First-principles data

Crystal & Space group & Method & Result & experiment \\
\hline
BaYCuFeO5 & No. 99 & r²SCAN & antiferromagnetic transition temperature 430 K; mean-field estimate of the ordering temperature 809 K; Curie-Weiss temperature θ_CW -822 K; magnon band width 471 meV; maximum spin wave speed c_max 46 km/s; slowest spin-wave velocity v_sw 15 km/s & BaYCuFeO5 (phase not stated): Néel temperature = 446 K \\
Ca5CuO6 & No. 12 & r2SCAN+U & antiferromagnetic transition temperature 1.8 K; mean-field estimate of the ordering temperature 3.3 K; Curie-Weiss temperature θ_CW -1.6 K; magnon band width 2.2 meV; maximum spin wave speed c_max 1.5 km/s; slowest spin-wave velocity v_sw 0.21 km/s & - \\
CuWO4 & No. 14 & r2SCAN+U & antiferromagnetic transition temperature 37 K; mean-field estimate of the ordering temperature 54 K; Curie-Weiss temperature θ_CW -40 K; magnon band width 31 meV; maximum spin wave speed c_max 19 km/s; slowest spin-wave velocity v_sw 9.7 km/s & CuWO4 (P-1): Néel temperature = 23 K \\
Tl2Ru2O7 & No. 227 & r²SCAN & antiferromagnetic transition temperature 72 K; mean-field estimate of the ordering temperature 147 K; Curie-Weiss temperature θ_CW -144 K; magnon band width 65 meV & - \\